Computed values

Task: estimate the GGA-PBEsol result for AuSn8Sb (C222) (-1.5% biaxial strain in the (001) plane).
Answer: electronic density of states near the Fermi level (within about 0.2 eV) 0.493 states/eV per atom, E_strained − E_unstrained 2.630 meV per atom and avg. in-plane stress (+ = tension) -0.970 GPa

Q: What does PET-MAD-S 1.6 (machine-learned potential) give for CN3TaW3 (P3m1, No. 156) (remark: without LO-TO splitting)?
A: The top zone-centre optical mode is 698 cm⁻¹.

Q: What does r²SCAN give for Al3Ga2InN6 (Pm, No. 6)?
A: The cell volume per atom is 11.5 Å³ per atom.

Task: estimate the r²SCAN result for Cr4HfO15Sn5 (Cm, No. 8).
Answer: total magnetic moment per atom 0.40 Bohr magnetons per atom

Q: What does GGA-PBEsol give for Ba2Zn3As2O2 (I4/mmm) (-3% biaxial strain in the (100) plane) (remark: doubtful)?
A: The E_strained − E_unstrained is 14.42 meV per atom.

Q: What does SevenNet-l3i5 (machine-learned potential) give for CdMg3O6Zn2 (P3m1, No. 156) (-2% biaxial strain in the (0001) plane)?
A: The E_strained − E_unstrained is 5.743 meV per atom and the avg. in-plane stress (+ = tension) is -3.624 GPa.

Q: What does r²SCAN give for MnSn3Te4 (Pm-3m, No. 221) (remark: doubtful: it includes the strain energy of another functional's geometry)?
A: The formation energy from the elements is -0.29 eV/atom.

Q: What does vdW-DF-cx give for SeTe2Zn3 (P3m1, No. 156) (remark: doubtful: it includes the strain energy of another functional's geometry)?
A: The formation energy from the elements is -0.35 eV/atom.

Q: What does HSE give for a sheet of HfVSe2Te2 (+2% uniaxial strain along a shortest lattice vector)?
A: The total magnetic moment per atom is 0.30 Bohr magnetons per atom.

Q: What does GGA-PBEsol give for R8 Si (R-3, No. 148) (+0.5% biaxial strain in the (0001) plane)?
A: The lowest optical phonon frequency at Γ (imaginary shown as negative) is 122.2 cm⁻¹.

Task: estimate the GGA-PBE result for NaSn3 (Pm-3m, No. 221) (-2.4% uniaxial strain along [001]).
Answer: electronic density of states near the Fermi level (within about 0.2 eV) 0.430 states/eV per atom

Q: What does GGA-PBE give for Ga2Ge2O7 (Fd-3m, No. 227)?
A: The formation energy from the elements is -1.51 eV/atom.

Measurements on unstrained InN (P63mc) find a volume of 15.39 Å³/atom (diffraction).
Task: estimate the vdW-DF-cx result for wurtzite InN (+3% biaxial strain in the (0001) plane).
Answer: cell volume per atom 16.6 Å³ per atom

Q: What does B3LYP give for A-Gd2O3?
A: The total magnetic moment per atom is 2.80 Bohr magnetons per atom.

Q: What does GGA-PBEsol give for Hf2N5Ti2V (I4/mmm, No. 139)?
A: The cell volume per atom is 10.1 Å³ per atom.

Task: estimate the r²SCAN result for CGe3Si8 (Cm, No. 8) (-4.5% uniaxial strain along [100], other dimensions held).
Answer: ⟨dNN⟩ 2.196 Å, shortest center-to-vertex distance in the C coordination polyhedron 1.925 Å and longest C bond length in the first coordination shell 2.110 Å